First-principles data

r²SCAN0 run on Lu2CdO4 (No. 227) finished: energy of formation = -3.10 eV/atom
r²SCAN with the gap of HSE06, with independent particles run on Ba2SrTeO6 (R-3) finished: film's extinction coefficient k at 532 nm = 0.00, film's refractive index n at 532 nm = 1.90
Meep, on r²SCAN run on manganese mononitride (No. 216), gap: HSE06, wavelength: 193, period: 100, width: 30, height: 150 finished: wire-grid extinction ratio at 193 nm = 23.2 dB, wire-grid transmittance at 193 nm = 28 %
r2SCAN run on tetragonal CsN3 (I4/mcm) finished: bulk modulus = 18 GPa; vs experimental value: bulk modulus = 18 GPa (powder, 295 K, synchrotron XRD in a diamond anvil cell)
G0W0@HSE06, with spin-orbit coupling where it matters, averaged at 300 K, over all directions run on BiRhTe (No. 198), start: HSE06, carriers: holes finished: mean hole mass by G0W0 = 0.37 mₑ
r²SCAN+U with independent particles and HSE06's gap run on CdNi2TeO6 (R3), gap: HSE06, wavelength: 589, thickness: 500 finished: spread of the onset of absorption between polarisations = 0.18 eV, absorption coefficient at 589 nm = 0.00 per μm, limiting solar efficiency of a film 500 nm thick = 1.7 %, electronic permittivity by independent particles = 4.16, Abbe number = 24.2
Boltzmann equation in r²SCAN+U run on K2Cu3Ge4SiO14 (No. 2), temperature: 300, grain: 20 finished: mean width of the phonons, as a share of their frequency, at 300 K by the Boltzmann equation in r2SCAN+U = 3.41 %, share of the lattice thermal conductivity that is tunnelling between modes at 300 K by the Boltzmann equation in r2SCAN+U = 21.56 %
r²SCANh run on Tm2Te4O11 (No. 15) finished: density = 7.13 g/cm³, energy above competing phases = -9 meV/atom